crystal; symmetry; case; method; volume [Å³/atom]; experiment
MgHgS2; R-3m; +1% biaxial strain in the (0001) plane; SCAN+rVV10; 24; -
WAlSe2S2; Cmmm; -; DFT (PBEsol); 20; -
Al3GaPAsSb2; Amm2; -; TM; 25; -
Hf2ZrGa3Al6; Fmmm; -0.8% biaxial strain in the (001) plane; r2SCAN meta-GGA; 17; -
GaLiSSe; #24; (010) in-plane biaxial strain of -3%; r²SCANh; 21; -
FH2K2Na; #8; (001) in-plane biaxial strain of +1.2%; DFT (PBEsol); 19; -
BeTe2Zn; #31; -2.4% [001] uniaxial strain; DFT (PBEsol); 25; -
HfPt4W; #47; -; PET-OMat-S (machine-learned potential); 16; -
B19 IrW; -; (100) in-plane biaxial strain of +1.5%; SCAN; 15; unstrained IrW (Pmma): volume = 14.78 Å³/atom (diffraction)
Hf2Ru; #123; -; MS0; 18; -
GeLaNi; #109; -; PET-OMat-S (machine-learned potential); 21; -
CMg2Rh6; #225; -; HSE12; 13; -
Hf3GeC; Cmcm; -; MACE-MPA-0 (machine-learned potential); 17; -
RhRu; #141; -; DFT (PBEsol); 13; -
Heusler Co2MnSb; Fm-3m; -; DFT (PBEsol); 13; -
germanium disulphide; #58; -; SCAN; 22; GeS2 (I-42d): volume = 22.88 Å³/atom (diffraction)